First-principles data

At the AM05+SOC level, CuSi2 [Fm-3m] shows a calculated energy gap of 0.00 eV.

At the HSE12 level, cubic BiBaN₃ [No. 221] shows a lowest zone-centre optic mode frequency (negative when imaginary) of -67.25 cm^-1.

At the DFT-PBEsol level, trigonal ZrCr₄Se₈ [No. 164] (under biaxial strain of +1.5% in the (0001) plane) shows a magnetization M of 0.83 μB per atom.

At the DFT-PBEsol level, tetragonal ZrSr₂O₂Se₂ [No. 139] shows a static dielectric constant κ of 32.1.

According to vdW-DF2, tetragonal ScLaOS₂ [No. 129] has a cell volume per atom of 21.9 Å³ per atom.

At the MACE-MPA-0 (machine-learned potential) level, rhombohedral Ga₂InB₂P₅ [No. 160] shows an elastic stiffness constant C44 of 32.72 GPa, a Voigt-Reuss-Hill Poisson ratio ν_VRH of 0.319, a Vickers hardness (empirical model) of 5.263 GPa, a longitudinal acoustic velocity (polycrystalline average) of 5.735 km s⁻¹, a transverse sound velocity v_t of the polycrystalline aggregate of 2.959 km s⁻¹ and a Debye temperature from elastic constants of 376.6 K.

At the optPBE-vdW level, Cr3Re4 [I4/mmm] (on the lattice of Cr3Mn4) shows a calculated energy gap of 0.00 eV.

At the DFT (r2SCAN) level, monoclinic Nb₂GaAlO₈ [No. 8] shows a unit-cell parameter a of 12.31 angstrom, a lattice parameter b of 3.785 angstrom, a lattice parameter c of 6.556 angstrom, a density ρ of 4.686 g cm⁻³, an average nearest-neighbor distance ⟨d_NN⟩ of 1.874 angstrom and a conventional unit-cell parameter β of 107.8 degrees.

Measurements on unstrained MoFeCa2O6 (P21/c) find an ordered moment of 4 μB (for Fe, neutron diffraction). At the DFT (r2SCAN) level, tetragonal MoFeCa₂O₆ [No. 123] (keeping the Sr₂FeMoO₆ lattice) (remark: doubtful) shows a near-Fermi-level density of states (DOS, window half-width ≈ 0.2 eV) of 0.196 states/eV per atom, a spin polarization ratio near the Fermi energy of -73.77 % and a max. atomic spin moment m_s of 4.030 μB.

At the DFT (r2SCAN) level, tetragonal ZnLi₃Co₈Ge₄ [No. 139] shows an E_f of 0.09 eV per atom.

Measurements on ZrGeO4 (I41/a) find a volume of 10.41 Å³/atom (diffraction). According to DFT (r2SCAN), monoclinic ZrGeO₄ [No. 14] has a cell volume per atom of 11.0 Å³ per atom.

According to DFT-PBEsol, orthorhombic Ge₃NbO₈ [No. 65] (remark: doubtful) has a lattice parameter b of 9.776 angstrom.

According to PET-OMAD-S (machine-learned potential), monoclinic Y₄PAsSb₂ [No. 10] has a Voigt–Reuss–Hill shear modulus of 42.52 GPa, a Hill-averaged Young's modulus of 106.8 GPa, a Voigt-Reuss-Hill Poisson ratio ν_VRH of 0.256, a longitudinal acoustic velocity (polycrystalline average) of 4.763 km s⁻¹, a transverse sound velocity v_t of the polycrystalline aggregate of 2.726 km s⁻¹ and a Debye temperature from elastic constants of 306.0 K.

According to DFT-PBEsol, tetragonal LiNaFr₂Se₂ [No. 115] (uniaxial [100] strain of -1.5%) has a calculated energy gap of 1.80 eV.

According to PET-OMat-S (machine-learned potential), rhombohedral CuCo [No. 166] (P = 10 GPa) has an enthalpy relative to the P3̄m1 phase of 89.52 meV atom⁻¹.

According to DFT-PBEsol, rhombohedral CsBrF₂ [No. 166] (keeping the RbBrF₂ lattice) has an elastic stiffness constant C11 of 30.64 GPa, an elastic stiffness constant C12 of 31.53 GPa, an elastic stiffness constant C13 of 28.76 GPa, an elastic stiffness constant C33 of 26.34 GPa and an elastic stiffness constant C44 of -5.49 GPa.

According to DFT-PBEsol, TiCo7 [Fm-3m] (-2.25% biaxial strain in the (001) plane) has a total energy per atom referenced to zero strain of 10.09 meV atom⁻¹ and an average in-plane stress (tensile positive) of -6.526 GPa.

At the rev-vdW-DF2 level, tetragonal Mn₅WHf₄ [No. 123] (remark: doubtful: it includes the strain energy of another functional's geometry) shows an E_f of -0.17 eV per atom.

According to DFT-PBEsol, orthorhombic Ce₂N₂Cl₅ [No. 65] (P = 4 GPa) (remark: doubtful) has a near-Fermi-level density of states (DOS, window half-width ≈ 0.2 eV) of 0.804 states/eV per atom.

According to rVV10, monoclinic MoVS₄ [No. 12] has a density ρ of 4.260 g cm⁻³, an average nearest-neighbor distance ⟨d_NN⟩ of 2.388 angstrom, a unit-cell parameter a of 24.45 angstrom, a lattice parameter b of 3.220 angstrom, a lattice parameter c of 5.596 angstrom and a conventional unit-cell parameter β of 103.2 degrees.

At the MACE-MPA-0 (machine-learned potential) level, tetragonal MoIn₂O₆ [No. 121] shows an elastic stiffness constant C44 of 34.09 GPa, a Voigt-Reuss-Hill Poisson ratio ν_VRH of 0.346, a longitudinal acoustic velocity (polycrystalline average) of 5.596 km s⁻¹, a transverse sound velocity v_t of the polycrystalline aggregate of 2.712 km s⁻¹ and a Debye temperature from elastic constants of 380.6 K.

At the MACE-MPA-0 (machine-learned potential) level, Zn2LuSbO6 [C2/m] shows an E_f of -2.10 eV per atom.

At the DFT-PBEsol level, tetragonal FeC₄N₆ [No. 136] (remark: doubtful) shows an average ε_∞ of 4.950 and a direction-averaged n(0) of 2.225.

At the r2SCAN-L level, rhombohedral Al₁₃P₂ [No. 166] shows a calculated energy gap of 0.00 eV.